DFT results

According to r2SCAN, MgGeN2 (R-3m) has a calculated smallest direct gap of 1.314 eV. When MgGeN2 (Pna21) is measured, the band gap is 4.28 eV (film, optical transmittance).

At the HSE06 level, CsYSnCl6 (cesium yttrium tin chloride) (P312) (biaxially strained by -2.25% in the (0001) plane) shows a calculated smallest direct gap of 4.936 eV.